DFT results

[PBE] Li4Mo3O8 (space group R3m): mass per unit volume = 5.12 g/cm^3, energy above the convex hull of competing phases = 24 meV/atom, crystal binding energy relative to isolated atoms = 5.39 eV per atom
[r²SCAN] W2NiB3 (space group Cmcm): magnetic moment per atom = 0.00 Bohr magnetons per atom
[r²SCAN] GdZnSn (space group P3m1): magnetic moment per atom = 2.46 Bohr magnetons per atom
[r2SCAN fit to orders] Ca2Mn3O8 (space group R-3m), transition: Curie: Weiss temperature θ from a fit to spin-configuration energies = 58 K [measured: Ca2Mn3O8 (C2/m): Curie-Weiss temperature = -150.5 K (by magnetic susceptibility, on a polycrystal)]
[r²SCAN] PbGd4Se3 (space group I4/mmm): formation energy = -1.70 eV per atom
[PBE] Li4NiMoO6 (space group C2): magnetic moment per atom = 0.17 Bohr magnetons per atom
[r²SCAN] K2PtSb2 (space group Cmcm): volume per atom = 32.7 A^3/atom
[optB86b-vdW] rock-salt SnSe (space group Fm-3m): formation energy = -0.46 eV per atom [measured: SnSe (Pnma): formation enthalpy = -88.7 kJ/mol]
[r²SCAN] Sc2Ni2Pb (space group Cmmm): computed band gap = 0.00 eV
[r2SCANh] ZnAlAsTe (space group Pmn21): formation energy = -0.59 eV per atom
[r2SCANh] Li3AlP2 (space group Cmce): volume per atom = 16.2 A^3/atom
[r2SCAN+U] Mg2CoMnO4 (space group R3m): largest atom-resolved magnetic moment = 4.21 μB, saturation magnetisation μ_0M_s = 0.00 T
[PBE] hexagonal YPdAl (space group P-62m): volume per atom = 20.1 A^3/atom
[r²SCAN] LiAlF4 (space group P21/c): mass per unit volume = 3.15 g/cm^3, energy above the convex hull of competing phases = 8 meV/atom, crystal binding energy relative to isolated atoms = 5.09 eV per atom
[PBE] EuIn2 (space group P-6m2): volume per atom = 28.5 A^3/atom [measured: EuIn2 (P63/mmc): volume = 28.11 Å³/atom (diffraction)]
[r²SCAN] YCo3Si2 (space group Imma), non-spin-polarized: volume per atom = 13.3 A^3/atom